Calculated properties

With LDA, we obtain for Si2CGe (space group Cm) a density of states within about 0.4 eV of the Fermi level of 0.137 states/eV per atom.
Calculations on CsRbCuInCl6 (space group F-43m) with PBEsol yield a volume of 25 Å³ per atom.
With r2SCAN, we obtain for barium iron niobate (space group I4/mmm) a largest spin moment on one atom of 4.119 μB and an energy relative to the P4/mmm order with 33% unlike pairs of -33.81 meV/atom.
Calculations on FeCoNi2 (space group Pmm2) with r2SCAN (remark: doubtful: it includes the strain energy of another functional's geometry) yield a formation energy of -0.1 eV per atom.
Calculations on In2PAs (space group I-42d) (+1.6% biaxial strain in the (100) plane) with GFN1-xTB (tight binding) yield an energy relative to the unstrained cell of 2.581 meV/atom and a mean in-plane stress, positive in tension of 0.947 GPa.
With HSE06+D3(BJ), we obtain for InCu7O4 (space group C2/m) (-3% biaxial strain in the (001) plane) a theoretical band gap of 1.0 eV.
Calculations on CdNiSe2 (space group R3m) (+0.8% biaxial strain in the (0001) plane) with r2SCAN yield a net magnetic moment of 0.4 μB per atom.
With rev-vdW-DF2, we obtain for PbHfCSn (space group R3m) a volume of 23 Å³ per atom.
Calculations on L10 FePt (space group P4/mmm) with LDA yield a net magnetic moment of 1.6 μB per atom. Experimentally, it has a net moment of 1.7 μB/atom.
With PBE+D3, we obtain for ordered In0.4Ga0.6N (space group R3m) (+2% biaxial strain in the (0001) plane, other dimensions held) a theoretical band gap of 0.3 eV. When In0.4Ga0.6N (alloy, P63mc) is measured, the band gap is 2.05 eV (film, optical transmission).
With r2SCAN, we obtain for ordered Sn0.5Si0.5O2 (space group P321) a theoretical band gap of 3.0 eV.
Calculations on Lu2CoRu5B4 (space group Cmmm) (+1% biaxial strain in the (010) plane) with PBEsol yield a lattice constant a of 5.490 Å, a lattice constant b of 9.060 Å, a lattice constant c of 6.011 Å, a density of 10.64 g/cm³, a mean distance to the nearest neighbour of 2.281 Å and a shortest distance from Co to its first shell of neighbours of 2.109 Å.